DFT results

When MnScThO5 [Pc] is calculated with r2SCAN+U, the atomic volume is 12.3 Å^3/atom.
We ran r²SCAN on Pt2WO5 [Pmma] and found that its atomic volume is 13.6 Å^3/atom.
We ran r2SCAN+rVV10 on SbTe₃ [Cmcm] and found that its atomic volume is 31.1 Å^3/atom.
We ran r²SCAN on In₃B₄ [C2/m] and found that its atomic volume is 16.0 Å^3/atom.
When Ca₂RhO₅ [Pnma] is calculated with r²SCAN, the atomic volume is 12.1 Å^3/atom.
When HgZnSn₂Sb₄ [I4̄] is calculated with r2SCAN+rVV10, the atomic volume is 32.8 Å^3/atom.
When AlSi₂Bi [P1] is calculated with r2SCAN+rVV10, the atomic volume is 23.0 Å^3/atom.
Experiment gives Fe2N (P-31m) a volume of 9.75 Å³/atom (diffraction). When ε-diiron nitride is calculated with r²SCAN, the atomic volume is 10.1 Å^3/atom.
When Sc₁₁Ag₁₅Ge₂₁ [Pmm2] (without spin polarization) is calculated with r²SCAN, the atomic volume is 19.3 Å^3/atom.
When Zr4BN3 [Pm-3m] is calculated with r²SCAN, the atomic volume is 12.6 Å^3/atom.
We ran r2SCAN+U on MgVO₂ [I4₁/amd] and found that its atomic volume is 9.7 Å^3/atom.
We ran r2SCAN+rVV10 on MgAlAsTe [P3m1] and found that its atomic volume is 24.6 Å^3/atom.
When Li₇Mn₄Te₈ [P3m1] is calculated with r²SCAN, the atomic volume is 24.2 Å^3/atom.
When CaSbAs₂ [P1̄] is calculated with r2SCAN+rVV10, the atomic volume is 25.2 Å^3/atom.
We ran r²SCAN on Y4SbO4I [C2/m] and found that its atomic volume is 19.5 Å^3/atom.
We ran r²SCAN on Co₄Si₃ [Pnma] and found that its atomic volume is 10.4 Å^3/atom.
We ran r2SCAN+rVV10 on Nb₃InBi [Pmma] and found that its atomic volume is 21.3 Å^3/atom.
When BaAu₂NbS₄ [I222] is calculated with r²SCAN, the atomic volume is 26.3 Å^3/atom.
When BaInAlSi [Pmn2₁] is calculated with r²SCAN, the atomic volume is 27.4 Å^3/atom.
When Ag₂ZnCoS₃ [Cc] is calculated with HSE06+D3, the atomic volume is 19.2 Å^3/atom.
Measurements on Cu2O (Pn-3m) find a volume of 12.96 Å³/atom (diffraction). We ran r2SCAN+rVV10 on cuprite (red copper oxide) and found that its atomic volume is 12.6 Å^3/atom.
We ran r2SCAN+rVV10 on Cr₂SnSe₅ [C2/m] and found that its atomic volume is 22.7 Å^3/atom.
When TaMoO [P4/mmm] is calculated with r²SCAN, the atomic volume is 12.8 Å^3/atom.
When MgScTi3V3N8 [R-3m] is calculated with r²SCAN, the atomic volume is 9.5 Å^3/atom.